DFT-HSE06 run on ThSrBr6 (R-3) finished: calculated min. direct gap = 5.608 eV
HSE06+D3(BJ) run on 1T-TiTe2, +1.5% uniaxial strain along [1-100] finished: V/N = 24.7 Å³ per atom [observed: unstrained TiTe2 (P-3m1): volume 26.76 Å³/atom (diffraction)]